Simulation summary

| Formula | Symmetry | System | Method | Remark | Result | observed |
|---|---|---|---|---|---|---|
| In₄NAsSb₂ | R3m | - | rev-vdW-DF2 | - | density of states N(E) averaged over approximately EF ± 0.2 eV 0.245 states/eV per atom | - |
| GeZrO₄ | Cmmm | - | PBEsol | - | static dielectric constant κ 24.4 | - |
| WGeSi | C2/m | biaxially strained by +1.2% in the (010) plane | PBEsol | - | cell volume per atom 14.4 Å³ per atom | - |
| AgCu₃O₂ | Cmce | ε_[100] = -2%, uniaxial | PBEsol0 | - | calculated band-gap energy 2.50 eV | - |
| Al₂AsP | P4̄m2 | ε_[001] = -1.5%, uniaxial | LDA | - | lowest zone-center optical phonon frequency (negative if imaginary) 114.4 cm-1 | - |
| Sc2GaAlS5O | Cm | - | MACE-MPA-0 (machine-learned potential) | - | lowest zone-center optical phonon frequency (negative if imaginary) -136.0 cm-1 | - |
| MgAl₂HfO₆ | P4/mmm | - | HSEsol | - | calculated band-gap energy 3.66 eV | - |
| Li₆CuZn | P6̄m2 | - | LDA | without LO-TO splitting | top zone-centre optical mode 481 cm-1 | - |
| wurtzite InN | P63mc | at 3 GPa | PBE | - | lattice parameter a 3.553 Å; cell length c 5.741 Å; density 6.815 g/cm³; mean NN distance 2.166 Å | InN (P63mc) at ambient pressure: a = 3.533, c = 5.693 Å (300 K); InN (wurtzite, P63mc) at ambient pressure: density 6.78 g/cm³ |
| GeIn₂S₂Te₂ | - | 2D sheet | PW91 | - | density of states N(E) averaged over approximately EF ± 0.2 eV 0.234 states/eV per atom | - |
| K₂AgGaCl₆ | Fm3̄m | biaxially strained by -1.5% in the (111) plane | LDA | - | calculated band-gap energy 0.38 eV | - |
| Zn₆S₂Se₃Te | P3m1 | - | PBEsol | doubtful: the gap is so narrow that the bands may be inverted | hole effective mass mh* harmonically averaged over directions 0.270 m_0 | - |
| chalcopyrite ZnGeAs₂ | - | - | PBE+D3 | - | C44 50.53 GPa; Poisson's ratio νH in the Hill approximation 0.270; longitudinal sound speed in the polycrystalline material 4.832 km s⁻¹; polycrystalline shear wave velocity 2.713 km s⁻¹; elastic-constant Debye temperature TD 315.6 K | transverse speed of sound 2.73 km/s, Debye temperature 263 K (from elastic constants) |
| In₄P₃As | Cm | - | AM05 | doubtful: it includes the strain energy of another functional's geometry | formation energy per atom -0.21 eV/atom | - |
| Ag6InSn | P4/mmm | +3% biaxial strain in the (001) plane | PBE | - | lattice parameter a 4.419 Å; cell length c 7.971 Å; density 9.396 g/cm³; mean NN distance 2.971 Å; shortest bond length from In to its first coordination sphere 2.966 Å; maximum distance from In to its first-shell neighbors 3.125 Å | - |
| CuGaSSe | Cc | biaxially strained by -1.2% in the (100) plane | RPBE | - | cell volume per atom 22.0 Å³ per atom | - |
| MoO₃ | - | 2D sheet, biaxial in-plane strain ε = +1.5% | LDA | - | calculated band-gap energy 1.84 eV | - |
| NbSi₅C₃Ge₃ | P3m1 | - | PBE | - | lattice parameter a 3.470 Å; cell length c 18.47 Å; density 4.202 g/cm³; mean NN distance 2.073 Å; shortest bond length from C to its first coordination sphere 1.853 Å; maximum distance from C to its first-shell neighbors 2.078 Å | - |
| rock-salt AlP | Fm-3m | - | PET-OMAD-S (machine-learned potential) | - | elastic-constant Debye temperature TD 522.8 K | AlP (F-43m): Debye temperature 687 K (300 K) |
| Hf₄TiN₅ | I4/mmm | biaxially strained by +0.5% in the (001) plane | PBEsol | - | density of states N(E) averaged over approximately EF ± 0.2 eV 0.347 states/eV per atom; elastic strain energy 1.124 meV per atom; average in-plane stress (tensile positive) 3.322 GPa | - |
| Ti₅S₈ | C2/m | - | PBEsol | - | cell volume per atom 17.3 Å³ per atom | - |
| L12 Ni3Fe | Pm-3m | at 2.5 GPa | WC | - | magnetic moment 1.19 μB per atom | Ni3Fe (Cu3Au type, Pm-3m) at ambient pressure: saturation moment per atom 1.2 μB (0 K, ordered state) |
| SrAl₂SnO₆ | R32 | - | PBEsol | - | density 5.687 g/cm³; mean NN distance 1.962 Å; lattice parameter a 5.264 Å; cell length c 13.01 Å; mean distance between the strontium site and the 12 closest atoms 2.671 Å | - |
| PbSnTe2 | R-3m | - | PBE | doubtful | CBM effective mass 0.12 m_0 | - |
| ilmenite TiFeO₃ | R3̄ | - | PBEsol | - | cell volume per atom 10.1 Å³ per atom | volume 10.53 Å³/atom (diffraction) |
| Sb₂AlAs₃ | I4̄m2 | at the lattice parameters of In₂AlAs₃ | LDA | - | density of states N(E) averaged over approximately EF ± 0.2 eV 0.405 states/eV per atom | - |
| TaWMo₂Se₈ | Pmm2 | - | GFN1-xTB (tight binding) | - | density of states N(E) averaged over approximately EF ± 0.4 eV 0.295 states/eV per atom; Hill shear modulus 27.51 GPa; aggregate Young's modulus Y (VRH) 69.88 GPa; Poisson's ratio νH in the Hill approximation 0.270 | - |
| Ga₃NO₃ | R3̄m | ε_[112̄0] = +1%, uniaxial | PBE | - | average lateral strain -0.267 % | - |
| Mg₄PbSiO₈ | F4̄3m | - | PBEsol | - | CBM effective mass 0.24 m_0 | - |
| GeSiN₂ | R3m | biaxially strained by +1% in the (0001) plane | LDA | - | calculated min. direct gap 2.181 eV | - |
| TaCo₆Ge₆ | P6/mmm | ε_[11̄00] = +1%, uniaxial | PBE | - | average lateral strain -0.224 % | - |
| Ni₂GeSi | Pmm2 | biaxially strained by +2% in the (001) plane | PBEsol | - | cell volume per atom 12.4 Å³ per atom | - |